| formula | space group | case | method | remark | result | observed |
|---|---|---|---|---|---|---|
| WMoTe4 | P-3m1 | neutral Mo interstitial, 36-atom cell | GGA-PBE | doubtful | total magnetization of the cell 0.346 μB; maximum site-projected spin moment 0.089 μB | - |
| NaAlGe | P4/nmm | - | GGA-PBE | - | average volume per atom 22 Å3/atom | volume = 21.46 Å³/atom (diffraction) |